compound  space group  case  theory  cell volume per atom [Å^3/atom]  experiment
MgCd4S5  No. 82  -  PBEsol  24.4  -
CdHg4S5  Imm2  -  SevenNet-l3i5 (machine-learned potential)  27.0  -
InAlS3  No. 155  -  MACE-MPA-0 (machine-learned potential)  20.0  -
BiNbC2  No. 186  at a pressure of 0.5 GPa  r2SCAN+D3(BJ)-ATM  19.0  -
KCoNiIn9  No. 187  (10-10) in-plane biaxial strain of -1.2%  PBEsol  22.7  -
SnGe2SeTe2  No. 44  (001) in-plane biaxial strain of +1.2%  MACE-MPA-0 (machine-learned potential)  28.8  -
SiWO5  No. 47  at a pressure of 8 GPa  LDA  11.0  -
bismuth oxyselenide (Bi2O2Se)  No. 139  uniaxial strain ∥ [001]: -1.6%  PBEsol+D3(BJ)  17.9  unstrained Bi2O2Se (I4/mmm): volume 18.49 Å³/atom (diffraction)
Ga5AlAs6  No. 156  -  GFN1-xTB (tight binding)  23.7  -
SnSi2O6  No. 5  uniaxial strain ∥ [100]: -1%  MACE-MPA-0 (machine-learned potential)  14.8  -
TiNbRu4Al2  No. 166  -  PET-OMat-S (machine-learned potential)  14.5  -
lithium nitride (Li3N)  No. 191  (0001) in-plane biaxial strain of +1%  PBEsol  11.0  unstrained Li3N (P6/mmm): volume 11.36 Å³/atom (diffraction)
TiSnS2Se2  No. 12  uniaxial strain ∥ [010]: +1%  vdW-DF  26.2  -
CdSc2S4  No. 82  -  SevenNet-l3i5 (machine-learned potential)  28.1  -
W3MoS4Se4  No. 8  (100) in-plane biaxial strain of +1.6%  PBE+D3(BJ)  19.2  -
K3Na2Cl5  No. 71  uniaxial strain ∥ [010]: +0.5%  PET-MAD-S 1.6 (machine-learned potential)  27.5  -
NaMnBi  P4/nmm  +0.75% biaxial strain in the (110) plane  PBE  25.9  -
BaSeO4  F-43m  -  PBEsol  18.0  BaSeO4 (Pnma): volume 15.65 Å³/atom (diffraction)
PbSi3CGe3  No. 25  -  GFN1-xTB (tight binding)  21.4  -
Co4Zr4Ge7  I4/mmm  -  PBE  15.4  -
InGa2Al2Sb5  Imm2  at 4 GPa  MACE-MPA-0 (machine-learned potential)  28.9  -
elpasolite cesium sodium scandium chloride  -  -  r2SCAN  28.9  -
Cd5ZnS6  No. 156  (0001) in-plane biaxial strain of -1%  PBEsol  23.5  -
Ru  Im-3m  -  r2SCAN  14.0  Ru (P63/mmc): volume 13.55 Å³/atom (diffraction)